| compound | symmetry | system | method | remark | result | observed |
|---|---|---|---|---|---|---|
| Cd4S3Se | I4/mmm | +2% uniaxial strain along [100] | HISS | - | theoretical band gap Eg 1.22 eV | - |
| ordered BeSn0.5Ge0.5As2 | I-4, No. 82 | under biaxial strain of +2% in the (001) plane | DFT-HSE06 | - | theoretical band gap Eg 1.26 eV | - |
| TiAg2In | F-43m, No. 216 | - | rMS-RPBEl | - | heat of formation -0.03 eV/atom | - |
| TaW2Ti2 | I4/mmm, No. 139 | - | DFT-HSE06 | - | density of electronic states g(E) within roughly 0.2 eV on either side of the Fermi level 1.032 states/eV per atom | - |
| Hf4N3 | I4/mmm, No. 139 | - | DFT-HSE06 | - | theoretical band gap Eg 0.00 eV | - |
| Y2Se2Te | Immm, No. 71 | - | DFT (LDA) | - | cell volume per atom 29.8 Å³/atom | - |
| YCuIn5 | P4/mmm, No. 123 | - | DFT-r2SCAN | - | cell volume per atom 23.1 Å³/atom | - |
| NiAs-type aluminum arsenide | - | under biaxial strain of +2.4% in the (0001) plane | DFT (LDA) | - | cell volume per atom 18.1 Å³/atom | unstrained AlAs (F-43m): volume = 22.67 Å³/atom (diffraction) |
| ordered Cd0.6Mg0.4S0.8Te0.2 | R3m, No. 160 | - | DFT-r2SCAN | without LO-TO splitting | highest Γ-point phonon frequency 378 cm^-1 | - |
| Ti4CAs2N | P-3m1, No. 164 | - | HSEsol | - | theoretical band gap Eg 0.00 eV | - |
| InTiGa2 | P4/mmm | - | DFT-r2SCAN | - | lowest zone-centre optic mode frequency (negative when imaginary) 107.4 cm^-1 | - |
| CaCu2SiO4 | I-42m, No. 121 | - | HSEsol | - | Debye temperature from elastic wave velocities 376.4 K | - |